DFT results

SnTiSe4, 2D form, ε_biax = +1.5% in plane / LDA (remark: without LO-TO splitting) / highest zone-center phonon frequency 263 cm⁻¹
Ni2CoPd (P4/mmm) / PET-OMat-S (machine-learned potential) (remark: without LO-TO splitting) / highest zone-center phonon frequency 268 cm⁻¹
wurtzite GaP, +1.5% (0001) biaxial strain / r²SCAN+D3(BJ)-ATM (remark: without LO-TO splitting) / highest zone-center phonon frequency 375 cm⁻¹ [measured: unstrained GaP (F-43m): highest zone-centre phonon 364.8 cm⁻¹ (far-infrared ellipsometry)]
Co3Cu (Cmmm) / MACE-MPA-0 (machine-learned potential) (remark: without LO-TO splitting) / highest zone-center phonon frequency 266 cm⁻¹
HfTiO4 (P-4m2) / SevenNet-l3i5 (machine-learned potential) (remark: without LO-TO splitting) / highest zone-center phonon frequency 688 cm⁻¹
Pb3Si2C (I-4m2) / PBE (remark: without LO-TO splitting) / highest zone-center phonon frequency 406 cm⁻¹
Ta2AsP (Imm2), +4.5% uniaxial strain along [010], other dimensions held / PBE (remark: without LO-TO splitting) / highest zone-center phonon frequency 361 cm⁻¹
Ga2InPAs2 (I-4m2) / PET-OMat-S (machine-learned potential) (remark: without LO-TO splitting) / highest zone-center phonon frequency 321 cm⁻¹
GeSiS4 (P-4m2) / PBE+D3(BJ) (remark: without LO-TO splitting) / highest zone-center phonon frequency 615 cm⁻¹
SnAuCu2 (F-43m) / PBE (remark: without LO-TO splitting) / highest zone-center phonon frequency 152 cm⁻¹
MoTe2, sheet, +2% biaxial strain in its plane / PET-OMat-S (machine-learned potential) (remark: without LO-TO splitting) / highest zone-center phonon frequency 285 cm⁻¹
BiAlCa3Ba3O2 (P-4m2) / SevenNet-0 (machine-learned potential) (remark: without LO-TO splitting) / highest zone-center phonon frequency 319 cm⁻¹
TiZrBa2O6 (P4/mmm), keeping the Sr2ZrTiO6 lattice / PBE (remark: without LO-TO splitting) / highest zone-center phonon frequency 779 cm⁻¹
MoNb (Pm-3m) / LDA (remark: without LO-TO splitting) / highest zone-center phonon frequency 261 cm⁻¹
AlIrRuTi (P4mm) / r2SCAN (remark: without LO-TO splitting) / highest zone-center phonon frequency 413 cm⁻¹
ZrGeO4 (I-4m2) / PET-OMAD-S (machine-learned potential) (remark: without LO-TO splitting) / highest zone-center phonon frequency 711 cm⁻¹ [measured: ZrGeO4 (I41/a): highest zone-centre phonon 802 cm⁻¹ (powder, Raman spectroscopy)]
BC8 Si, external pressure of 1.5 GPa / WC (remark: without LO-TO splitting) / highest zone-center phonon frequency 468 cm⁻¹ [measured: Si (Fd-3m) at ambient pressure: highest zone-centre phonon 520.9 cm⁻¹ (Raman)]
B3P2As (I-4m2) / MACE-MPA-0+D3(BJ) (machine-learned potential) (remark: without LO-TO splitting) / highest zone-center phonon frequency 599 cm⁻¹
cubic SnMg2 / MACE-MPA-0 (machine-learned potential) (remark: without LO-TO splitting) / highest zone-center phonon frequency 199 cm⁻¹ [measured: highest zone-centre phonon 221 cm⁻¹ (antifluorite, ceramic, 300 K, Raman spectroscopy)]
B1 MgO / PBE (remark: without LO-TO splitting) / highest zone-center phonon frequency 373 cm⁻¹ [measured: highest zone-centre phonon 396 cm⁻¹ (rocksalt, single crystal, 300 K, infrared spectroscopic ellipsometry)]
TaRuRhCo (Pmmm), -1.5% uniaxial strain along [010] / PBEsol (remark: without LO-TO splitting) / highest zone-center phonon frequency 235 cm⁻¹
TlNiTi (P-62m) / SevenNet-0 (machine-learned potential) (remark: doubtful: it relaxed to a cell whose proportions differ from the given one's by over 8%; without LO-TO splitting) / highest zone-center phonon frequency 210 cm⁻¹
TaCuAl10 (R-3) / EAM (force field) (remark: without LO-TO splitting) / highest zone-center phonon frequency 294 cm⁻¹
NbLi3S4 (P-43m), +2.25% (001) biaxial strain / PBE (remark: without LO-TO splitting) / highest zone-center phonon frequency 469 cm⁻¹
RbKDy2S4 (C2/m) / PET-OMat-S (machine-learned potential) (remark: without LO-TO splitting) / highest zone-center phonon frequency 267 cm⁻¹
Co2PtNi (Cmmm) / MACE-MPA-0 (machine-learned potential) (remark: without LO-TO splitting) / highest zone-center phonon frequency 250 cm⁻¹
RhRu3 (Pm-3m), +1% (110) biaxial strain / PBE (remark: without LO-TO splitting) / highest zone-center phonon frequency 181 cm⁻¹
Ti2LaKO6 (Amm2) / MACE-MPA-0+D3(BJ) (machine-learned potential) (remark: doubtful; without LO-TO splitting) / highest zone-center phonon frequency 760 cm⁻¹
zinc-blende AlN, uniaxially strained by +2% along [001], zero transverse strain / PBE (remark: without LO-TO splitting) / highest zone-center phonon frequency 624 cm⁻¹ [measured: AlN (F-43m): highest zone-centre phonon 646 cm⁻¹ (film, infrared spectroscopic ellipsometry)]
zinc-blende AlP, uniaxially strained by +3% along [001], zero transverse strain / PBEsol (remark: without LO-TO splitting) / highest zone-center phonon frequency 422 cm⁻¹ [measured: unstrained AlP (F-43m): zone-centre TO phonon 440 cm⁻¹ (300 K)]
CrLiCsO4 (F-43m) / SevenNet-l3i5 (machine-learned potential) (remark: without LO-TO splitting) / highest zone-center phonon frequency 893 cm⁻¹
Bi2YO4Cl (P4/mmm) / PBEsol (remark: without LO-TO splitting) / highest zone-center phonon frequency 533 cm⁻¹